Computed values

Within GGA-PBEsol, wurtzite cadmium(II) sulfide (P6₃mc) ((0001) in-plane biaxial strain of +1.2%) is found to have an atomic volume of 25 Å³/atom. Measurements on unstrained CdS (P63mc) find a volume of 25.12 Å³/atom (diffraction).

Within GGA-PBE, tetragonal V₂CN (P4/mmm) is found to have an atomic volume of 9 Å³/atom.

monoclinic MnFe₂CoNi₂ (P2/m) was studied in PET-OMat-S (machine-learned potential), where its atomic volume equals 12 Å³/atom.

wurtzite aluminium antimonide was studied in PET-OMAD-S (machine-learned potential), where its atomic volume equals 29 Å³/atom. When AlSb (F-43m) is measured, the volume is 28.86 Å³/atom (diffraction).

Within LDA, Mo2S3Te (P3m1) (+0.5% uniaxial strain along [11-20]) is found to have an atomic volume of 19 Å³/atom.

Within GGA-PBEsol, hexagonal Ti₃Bi (P6₃/mmc) is found to have an atomic volume of 18 Å³/atom.

Within PBE+U, orthorhombic SrEuSn₃ (Pnna) is found to have an atomic volume of 35 Å³/atom.

cubic RbAgF₃ (Pm3̄m) was studied in SevenNet-0 (machine-learned potential), where its atomic volume equals 17 Å³/atom. In the lab, RbAgF3 (I4/mcm) shows a volume of 16.94 Å³/atom (diffraction).

tetragonal ordered Mg₀.₆Cd₀.₄O (I4/mmm) ((100) in-plane biaxial strain of +2.4%) was studied in PET-OMAD-S (machine-learned potential), where its atomic volume equals 12 Å³/atom.

Na6AsPO8 (P23) (at 7.5 GPa) was studied in r²SCAN, where its atomic volume equals 12 Å³/atom.

rhombohedral CSi₃ (R3m) ((0001) in-plane biaxial strain of +2.4%) was studied in GGA-PBE, where its atomic volume equals 15 Å³/atom.

Within GGA-PBEsol, CuZnO2 (P3m1) is found to have an atomic volume of 12 Å³/atom.

monoclinic magnesium zirconium trioxide (MgZrO₃) (Cm) ((001) in-plane biaxial strain of -1.2%) was studied in CHGNet 0.3.0 (machine-learned potential), where its atomic volume equals 12 Å³/atom.

Within LDA, orthorhombic NaAgS (Pnma) (under an applied pressure of 8 GPa) is found to have an atomic volume of 16 Å³/atom.

Within CHGNet 0.3.0 (machine-learned potential), D022 titanium trialuminide is found to have an atomic volume of 16 Å³/atom.

CuPt-ordered InP₀.₅As₀.₅ (uniaxial strain ∥ [0001]: -1%) was studied in GGA-PBE, where its atomic volume equals 28 Å³/atom.

orthorhombic Nb₃MoRu₅Co₃ (Pmm2) (uniaxial strain ∥ [001]: -1%) was studied in LDA, where its atomic volume equals 13 Å³/atom.

Within SevenNet-0 (machine-learned potential), monoclinic MgNiTe₄ (P2₁/c) is found to have an atomic volume of 25 Å³/atom.

Cu2PbTiO4 (I-4m2) (at 5 GPa) was studied in GGA-PBE, where its atomic volume equals 13 Å³/atom.

K2NiF4-type C2S was studied in r²SCAN, where its atomic volume equals 11 Å³/atom. Measurements on Ca2SiO4 (P21/c) find a volume of 12.32 Å³/atom (diffraction).

Within GGA-PBEsol, zinc blende ZnS ((001) in-plane biaxial strain of -1.2%) is found to have an atomic volume of 19 Å³/atom. In experiments on unstrained ZnS (F-43m), the volume is 19.84 Å³/atom (diffraction).

Within r²SCAN, wurtzite LiBr (P63mc) is found to have an atomic volume of 25 Å³/atom. In experiments on LiBr (Fm-3m), the volume is 20.81 Å³/atom (diffraction).

Within EAM (force field), WMo7 (P2/m) (+2.4% biaxial strain in the (100) plane) is found to have an atomic volume of 16 Å³/atom.

Within PBE+D3(BJ), rhombohedral indium(II) telluride (InTe) (R3m) ((0001) in-plane biaxial strain of +2.4%) is found to have an atomic volume of 36 Å³/atom. Experiment gives unstrained InTe (Fm-3m) a volume of 29.22 Å³/atom (diffraction).

monoclinic MgZnSiO₄ (C2/m) (uniaxial strain ∥ [010]: -2%) was studied in CHGNet 0.3.0 (machine-learned potential), where its atomic volume equals 11 Å³/atom.

cubic Cu₄Zn₄AsP₃ (P4̄3m) was studied in r²SCAN, where its atomic volume equals 15 Å³/atom.

CuSbTe2 (Pnma) was studied in PBE+D3(BJ), where its atomic volume equals 28 Å³/atom.

trigonal Sc₂InN₃ (P3̄m1) was studied in PW91, where its atomic volume equals 12 Å³/atom.

Within r²SCAN, trigonal ordered AlP₀.₅As₀.₅ (P3m1) ((0001) in-plane biaxial strain of -0.75%) is found to have an atomic volume of 21 Å³/atom.

monoclinic TiPtCo₂Si₄ (Pm) was studied in GGA-PBEsol, where its atomic volume equals 13 Å³/atom.

W (Im-3m) was studied in GGA-PBE, where its atomic volume equals 16 Å³/atom. As measured, W (Im-3m) has a volume of 15.85 Å³/atom (diffraction).

Within rSCAN, zinc-blende CdSe (F-43m) is found to have an atomic volume of 29 Å³/atom. Measurements on CdSe (P63mc) find a volume of 28.05 Å³/atom (diffraction).